Simulation summary

crystal & space group & functional & atomic volume [Å³ per atom] & experiment \\
\hline
LiGaO2 & P2_12_12_1, #19 & r2SCAN meta-GGA & 10.8 & LiGaO2 (Pna21): volume = 10.75 Å³/atom (diffraction) \\
TiSn2O4 & Pbam, #55 & r2SCAN+rVV10 & 15.1 & - \\